{"formula": "monoclinic Li₃Au₃H₄F₂", "sg": "Cm, no. 8", "xc": "PBEsol", "remark": "doubtful", "low-frequency dielectric constant": 16.4}
{"formula": "CsAgO2", "sg": "C2/c", "xc": "PBEsol", "low-frequency dielectric constant": 6.9}
{"formula": "rhombohedral SrLa₂SnO₆", "sg": "R3̄, no. 148", "case": "uniaxially strained by -3% along [112̄0]", "xc": "r2SCAN", "low-frequency dielectric constant": 21.1}
{"formula": "orthorhombic CsAuCdSe₂", "sg": "Cmme, no. 67", "case": "+0.75% equibiaxial strain in (001)", "xc": "PBEsol", "low-frequency dielectric constant": 11.7}
{"formula": "cubic Mg₃HgS₄", "sg": "P4̄3m, no. 215", "case": "(110) plane strained biaxially by +3%, remaining dimensions unchanged", "xc": "PBEsol", "low-frequency dielectric constant": 9.7}
{"formula": "monoclinic Rb₂AuCuSe₂", "sg": "C2/m, no. 12", "case": "uniaxially strained by +2% along [100]", "xc": "r2SCAN", "low-frequency dielectric constant": 7.4}
{"formula": "Ruddlesden-Popper Sr2TiO4", "sg": "I4/mmm", "xc": "LDA+U", "low-frequency dielectric constant": 37.6, "measured": "static permittivity = 42 (polycrystal, microwave dielectric measurement)"}
{"formula": "hexagonal KAgF₂", "sg": "P6₃/mmc, no. 194", "case": "+1.5% equibiaxial strain in (112̄0)", "xc": "r2SCAN+D3(BJ)", "low-frequency dielectric constant": 7.4}
{"formula": "Be4S3O", "sg": "P-43m", "case": "on the lattice of Be4Se3O", "xc": "r2SCAN", "low-frequency dielectric constant": 49.4}
{"formula": "MgZn2Sn3O6", "sg": "Fmm2", "xc": "r2SCAN", "low-frequency dielectric constant": 9.8}
{"formula": "tetragonal RbPN₂", "sg": "I4/mcm, no. 140", "xc": "r2SCAN", "low-frequency dielectric constant": 5.8}
{"formula": "β-BeO", "case": "+4.5% [100] uniaxial strain, lateral dimensions fixed", "xc": "r2SCAN+D3(BJ)", "low-frequency dielectric constant": 7.2, "measured": "unstrained BeO (P63mc): static permittivity = 6.5 (ceramic, at 1 MHz)"}
{"formula": "orthorhombic SrIn₂S₂Se₂", "sg": "Cccm, no. 66", "xc": "PBEsol", "low-frequency dielectric constant": 11.4}
{"formula": "rhombohedral MgB₂GeO₆", "sg": "R3̄, no. 148", "xc": "r2SCAN", "low-frequency dielectric constant": 8.2}
{"formula": "Y2Ag2SeS3", "sg": "Cm", "xc": "PBEsol", "low-frequency dielectric constant": 14.0}
{"formula": "rhombohedral MgHgZn₃S₅", "sg": "R3m, no. 160", "xc": "PBEsol", "remark": "doubtful", "low-frequency dielectric constant": 10.4}